Computed values

At the r2SCAN+rVV10 level, P42/mnm MgF2(100) grown on F-43m GaP(110) shows a work of separation W_sep of 0.496 J/m², a shortest film–substrate distance of 1.95 Å and an interface dipole of -0.535 eV.

At the r²SCAN level, intermetallic MnNi2 in Cmmm, no. 65 shows a shear modulus G of 86 GPa and an E-modulus of 222 GPa.

According to HSE06 + SOC, an In0.75Al0.25P0.9375Sb0.0625/Cd0.375Mg0.625S heterostructure grown on In0.75Al0.25P0.9375Sb0.0625(110) has a valence band offset ΔEv (positive if lower in Cd0.375Mg0.625S) of 1.58 eV, a theoretical band gap Eg of In0.75Al0.25P0.9375Sb0.0625 of 1.64 eV and a theoretical band gap Eg of Cd0.375Mg0.625S of 3.23 eV.

At the r²SCAN level, LuGa3 in Pm-3m shows a mean atomic volume of 18.0 A^3/atom. In experiments on it, the volume is 18.11 Å³/atom (diffraction).

At the r2SCAN+rVV10 with HSE06 band edges level, P6/mmm YSi2(10-10) deposited on Fm-3m K2Te(110) (remark: this method failed a lab check: a barrier's change between two metals on one substrate) shows an electron injection barrier of 1.16 eV and a hole injection barrier of 1.63 eV.

According to r2SCAN+rVV10, Fm-3m Ag(110) on Ia-3 Lu2O3(110) (remark: this method failed a lab check: work of separation) has a work of separation W_sep of 1.04 J/m².

At the r2SCAN+rVV10 level, Fm-3m Au(111) grown on Fd-3m Fe3O4(111) shows a work of separation W_sep of 1.96 J/m², a shortest film–substrate distance of 2.60 Å and a work function of Au minus that of Fe3O4 of 1.53 eV.

At the r2SCAN+rVV10 with HSE06 band edges level, Pmc21 AlGaN2(100) [wurtzite (11-20)] covered by I-42d AgInSe2(101) shows a valence band offset ΔEv (positive if lower in AlGaN2) of 1.33 eV and a conduction band offset ΔEc (positive if lower in AlGaN2) of -2.17 eV.

According to r2SCAN+rVV10 with HSE06 band edges, Fm-3m LiF(100) covered by Pnma GeS(100) has a valence band offset ΔEv (positive if lower in LiF) of 4.34 eV and a conduction band offset ΔEc (positive if lower in LiF) of -5.82 eV.

According to r2SCAN+rVV10, P42/nmc HfO2(100) grown on P42/nmc ZrO2(100), fit 3 has a work of separation W_sep of 3.61 J/m², a shortest film–substrate distance of 2.06 Å and an interface dipole of 0.240 eV.

According to r2SCAN+rVV10, Pm-3m VRh3(111) on Pnnm RuAs2(010) has a shortest film–substrate distance of 2.27 Å and an interface dipole of 0.238 eV.

According to r2SCAN+rVV10, double-layer GaSiTe3 has a normal traction–separation stiffness of 42.5 GPa/nm, a shear stiffness per unit area of 11.3 GPa/nm and a gap between the layers' outermost nuclei of 3.53 Å.

According to r2SCAN+rVV10, P-4m2 InGaSb2(112) [zincblende (110)] grown on P63/mmc Sc2O2S(0001) has a work of separation W_sep of 0.257 J/m², a shortest film–substrate distance of 2.41 Å and an interface dipole of 0.135 eV.

According to r2SCAN+rVV10, 1L-antimonene on a Cu(100) electrode has a rigid work of separation of 1.27 J/m², a vertical distance between the monolayer and the surface of 2.32 Å, a contact work function of 4.67 eV and a vacuum-level shift ΔE_vac upon sheet adsorption of -0.403 eV.

At the r²SCAN level, aluminum oxyfluoride (AlOF) in Pnma, no. 62 shows a shear modulus G of 60 GPa and an E-modulus of 158 GPa.

According to r2SCAN+rVV10, Pnma PtGe(001) grown on P63/mmc Mg(0001), fit 2 has a work of separation W_sep of 1.82 J/m², a shortest film–substrate distance of 2.56 Å and a work function of PtGe minus that of Mg of 0.937 eV.

According to HSE, InGa4As4P in R3m, no. 160 has a theoretical band-gap energy of 1.31 eV.

According to r2SCAN+rVV10 with HSE06 band edges, F-43m GaAs(100) covered by I41/amd In2S3(001) has a valence band offset ΔEv (positive if lower in GaAs) of -0.679 eV and a conduction band offset ΔEc (positive if lower in GaAs) of -0.0539 eV.

According to r2SCAN+rVV10 with HSE06 band edges, Immm Nb3B4(001) on I-42d AgAlTe2(101) (remark: this method failed a lab check: a barrier's change between two metals on one substrate) has an electron injection barrier of 1.10 eV and a hole injection barrier of 0.857 eV.

At the r2SCAN+rVV10 level, F-43m GaP(110) grown on P212121 BaGeO3(001) shows a work of separation W_sep of 0.903 J/m², a shortest film–substrate distance of 2.00 Å and an interface dipole of 2.46 eV.

At the r2SCAN+rVV10 with HSE06 band edges level, I4/mcm TiSb2(101) on Pna21 MgGeN2(010) (remark: this method failed a lab check: a barrier's change between two metals on one substrate) shows an electron injection barrier of 1.86 eV and a hole injection barrier of 2.31 eV.

According to r2SCAN+rVV10, Im-3m Nb(110) grown on F-43m CdS(110) has a shortest film–substrate distance of 2.52 Å and an interface dipole of 0.180 eV.

According to HSE06 + SOC, Zn0.125Mg0.875S0.5Se0.5/Zn0.125Cd0.875S0.9375Te0.0625 on InP(001) has a conduction band offset ΔEc (positive if lower in Zn0.125Mg0.875S0.5Se0.5) of -1.11 eV, a valence band offset ΔEv (positive if lower in Zn0.125Cd0.875S0.9375Te0.0625) of -0.579 eV, a theoretical band gap Eg of Zn0.125Mg0.875S0.5Se0.5 of 3.54 eV and a theoretical band gap Eg of Zn0.125Cd0.875S0.9375Te0.0625 of 1.85 eV.

According to r2SCAN+rVV10, Pmmn Cu3Ge(100) grown on R-3c LaAlO3(0001) (remark: this method failed a lab check: work of separation) has a work of separation W_sep of 0.800 J/m².